DFT results

## ZnBr2 (R-3m)
LDA results
cell volume per atom: 23.5 Å³ per atom
expt.: ZnBr2 (I41/acd): volume = 29.42 Å³/atom (diffraction)

## wurtzite boron monophosphide
PBEsol results
density: 3.004 g/cm3
average nearest-neighbor distance: 1.952 angstrom
lattice constant a: 3.180 angstrom
unit cell dimension c: 5.275 angstrom
smallest separation between any boron atom and another atom: 1.952 angstrom
expt.: BP (cubic, F-43m): density = 2.97 g/cm³

## rocksalt lanthanum monoantimonide, -1% biaxial strain in the (001) plane
PBE+D3 results
remark: doubtful
average DOS within approximately ±0.2 eV of the Fermi level: 0.155 states/eV per atom

## zinc monoselenide, +0.75% biaxial strain in the (001) plane
PW91 results
effective mass of electrons: 0.09 m0
expt.: unstrained ZnSe (F-43m): electron mass = 0.16 m_e (zone-centre band edge, estimated for 0 K)

## tetragonal TaZrCN (P4/mmm)
PBE results
cell volume per atom: 11.8 Å³ per atom

## Au2AgSn (P-6m2)
PBEsol results
cell volume per atom: 21.1 Å³ per atom

## RuO2 (P42/mnm)
WC results
calculated band gap: 0.00 eV
expt.: band gap = 0 eV (rutile, metallic, no gap)

## hexagonal ordered Mg0.5Zn0.5O (P-6m2), -3% biaxial strain in the (0001) plane, other dimensions held
PBE results
hole effective mass mh* harmonically averaged over directions: 1.014 m0

## NiSi2 (Fm-3m), -1.5% uniaxial strain along [001]
vdW-DF results
cell volume per atom: 14.3 Å³ per atom
expt.: unstrained NiSi2 (Fm-3m): volume = 13.17 Å³/atom (diffraction)

## rocksalt yttrium(III) nitride
PBEsol results
K0: 171 GPa

## wurtzite AlN (P63mc), -1.5% biaxial strain in the (0001) plane
LDA results
cell volume per atom: 10.1 Å³ per atom
expt.: unstrained AlN (P63mc): volume = 10.43 Å³/atom (diffraction)

## trigonal Ta2W (P-3m1)
r2SCAN results
cell volume per atom: 17.2 Å³ per atom

## BeZnS2 (P-4m2)
MACE-MPA-0 (machine-learned potential) results
K0: 80 GPa

## cubic In2Au (Fm-3m), +2% uniaxial strain along [110], other dimensions held
PET-MAD-S 1.6 (machine-learned potential) results
energy difference ΔE with respect to the unstrained lattice: 2.299 meV atom⁻¹
uniaxial stress σ (positive in tension): 1.543 GPa

## rhombohedral Ti2TaB6 (R-3m)
PBEsol results
average DOS within approximately ±0.4 eV of the Fermi level: 0.212 states/eV per atom
shear modulus (VRH average): 261.2 GPa
Young's modulus E in the Hill approximation: 600.4 GPa
largest normal-mode wavenumber at the simulation cell's Brillouin-zone center: 898.0 cm⁻¹
formation energy referenced to the P6/mmm phases of TiB2 and TaB2: -36.62 meV atom⁻¹
Poisson's ratio νH in the Hill approximation: 0.149

## delta′-niobium(III) nitride (P6_3/mmc), +1.2% biaxial strain in the (0001) plane
PBE results
average DOS within approximately ±0.2 eV of the Fermi level: 0.212 states/eV per atom
average Fermi velocity: 4.911 10⁵ m/s